DFT results

crystal & symmetry & system & method & remark & result & experiment \\
\hline
PdAl$_{2}$ & Fm$\bar{3}$m, #225 & - & EAM (force field) & - & mean atomic volume 18.5 Å³ per atom & - \\
RuFe & R$\bar{3}$m, #166 & - & SevenNet-0 (machine-learned potential) & not the ground state & bulk modulus B 326 GPa & - \\
ZnCdSc$_{4}$O$_{8}$ & F$\bar{4}$3m, #216 & - & DFT-PBEsol & - & formation enthalpy -2.95 eV per atom & - \\
LaSnScTiO$_{6}$ & F$\bar{4}$3m, #216 & - & AM05 & doubtful: it includes the strain energy of another functional's geometry & formation enthalpy -2.99 eV per atom & - \\
Ag$_{2}$Ta$_{4}$O$_{11}$ & R$\bar{3}$c, #167 & lattice fixed to that of Na$_{2}$Ta$_{4}$O$_{11}$ & DFT-PBEsol & - & orientationally averaged effective hole mass (harmonic average) 1.921 m₀ & - \\
InAl2P2Sb & P3m1 & - & DFT-HSE06 & - & theoretical lowest direct band-gap energy E$_{dir}$ 1.281 eV & - \\
Ir$_{2}$Cu & P4/mmm, #123 & - & PET-OMat-S (machine-learned potential) & - & formation enthalpy 0.82 eV per atom & - \\
Rb$_{2}$CdSeSO$_{6}$ & R$\bar{3}$m, #166 & - & LAK & doubtful: it includes the strain energy of another functional's geometry & formation enthalpy -1.65 eV per atom & - \\
tetragonal Sr$_{2}$MgMoO$_{6}$ & - & - & DFT (LDA) & - & theoretical lowest direct band-gap energy E$_{dir}$ 2.110 eV & band gap 2.7 eV (powder, diffuse reflectance) \\
MgGa$_{2}$GeN$_{4}$ & I$\bar{4}$, #82 & (001) biaxial strain, ε = +0.75% & DFT-PBEsol & - & perpendicular strain ε$_{⊥}$ along the (001) normal -0.827 % & - \\
Y2SiO5 & Cmcm & - & DFT-PBE & - & theoretical band-gap energy 3.67 eV & Y2SiO5 (C2/c): optical gap 6.69 eV (8 K) \\
GeTeO4 & Cmmm & at 10 GPa & DFT-PBEsol & - & mean atomic volume 11.3 Å³ per atom & - \\
AgNiAsCl & R3m, #160 & (0001) biaxial strain, ε = +0.75% & DFT-PBEsol & - & density of electronic states g(E) within roughly 0.2 eV on either side of the Fermi level 0.673 states/eV per atom; Fermi velocity averaged over the Fermi surface 2.761 10⁵ m/s; strain energy 0.468 meV/atom; mean in-plane normal stress in the tension-positive convention 0.660 GPa & - \\
Mo3SnTe8 & Pmm2 & - & PET-MAD-S 1.6 (machine-learned potential) & doubtful: it includes the strain energy of another functional's geometry & formation enthalpy -0.13 eV per atom & - \\
Al$_{4}$AsPN$_{2}$ & P$\bar{4}$2m, #111 & - & PBE+D3(BJ) & - & density of electronic states g(E) within roughly 0.2 eV on either side of the Fermi level 0.154 states/eV per atom & - \\
fluorite CdF2 & Fm-3m & -3.6% biaxial strain in the (001) plane & PBEsol+D3(BJ) & - & theoretical band-gap energy 2.99 eV & unstrained CdF2 (cubic fluorite, Fm-3m): band gap 8.0 eV \\
Ge$_{2}$HfSnO$_{6}$ & P4/m, #83 & - & DFT-PBE & doubtful & orientationally averaged effective hole mass (harmonic average) 6.223 m₀ & - \\
SrCaTi$_{2}$O$_{6}$ & I$\bar{4}$2m, #121 & (001) biaxial strain, ε = -0.8% & DFT-PBEsol & doubtful & orientationally averaged effective hole mass (harmonic average) 1.196 m₀ & - \\
beta-quartz SiO$_{2}$ & - & (10$\bar{1}$0) biaxial strain, ε = -3% & DFT-PBEsol & - & electron effective mass m* 0.53 m₀ & SiO2 (amorphous): electron mass 0.5 m_e (film, tunnelling effective mass, thermally grown thin oxide, Fowler-Nordheim tunnelling) \\
CaH$_{4}$CdO$_{4}$ & - & isolated sheet & rVV10 & - & theoretical lowest direct band-gap energy E$_{dir}$ 2.783 eV & - \\
Ag2TaNbO6 & R-3 & +2% uniaxial strain along [0001], other dimensions held & optB88-vdW & - & orientationally averaged effective hole mass (harmonic average) 1.698 m₀ & - \\
Sn3Ge4Te7 & C2/m & - & DFT-r2SCAN & - & theoretical band-gap energy 0.00 eV & - \\
Cs$_{2}$CuCr$_{3}$F$_{12}$ & R$\bar{3}$m, #166 & - & PBE+U & - & lattice constant a 7.465 angstrom; cell parameter along the c axis 18.59 angstrom & - \\
MoReS$_{4}$ & P$\bar{6}$m2, #187 & under 2 GPa pressure & DFT-PBEsol & - & theoretical band-gap energy 0.00 eV & - \\
GeSi3O8 & C2 & +1% biaxial strain in the (001) plane & MACE-MPA-0 (machine-learned potential) & - & mean atomic volume 16.0 Å³ per atom & - \\
HfSiC2 & P63mc & - & DFT-PBEsol & without LO-TO splitting & highest-frequency Γ mode without LO–TO splitting 839 cm⁻¹ & - \\
InGaN2 & P3m1 & +2% biaxial strain in the (10-10) plane & PET-OMat-S (machine-learned potential) & - & strain energy 9.444 meV/atom; mean in-plane normal stress in the tension-positive convention 5.297 GPa & - \\
PbGe$_{3}$ & Cmcm, #63 & - & DFT-PBE & - & mean atomic volume 28.4 Å³ per atom & - \\
Mg3TiNi2 & Fd-3m & - & DFT-PBE & - & mean atomic volume 16.3 Å³ per atom & - \\
In$_{9}$Al$_{2}$GaTe$_{3}$Se$_{9}$ & P31m, #157 & (0001) biaxial strain, ε = +1% & MACE-MPA-0+D3(BJ) (machine-learned potential) & - & mean atomic volume 30.8 Å³ per atom & - \\
TaNb$_{3}$N$_{4}$ & P$\bar{6}$m2, #187 & (10$\bar{1}$0) biaxial strain, ε = +1% & DFT-PBEsol & - & cell parameter along the c axis 11.15 angstrom; crystal density 10.12 g/cm^3; average nearest-neighbour interatomic distance 2.195 angstrom; distance from nitrogen to the closest atom in its first coordination shell 2.194 angstrom; maximum distance from N to its first-shell neighbors 2.217 angstrom; perpendicular strain ε$_{⊥}$ along the (10$\bar{1}$0) normal -0.644 % & - \\
SiGe$_{5}$C$_{2}$ & P3m1, #156 & - & optB86b-vdW & doubtful: it includes the strain energy of another functional's geometry & formation enthalpy 0.49 eV per atom & - \\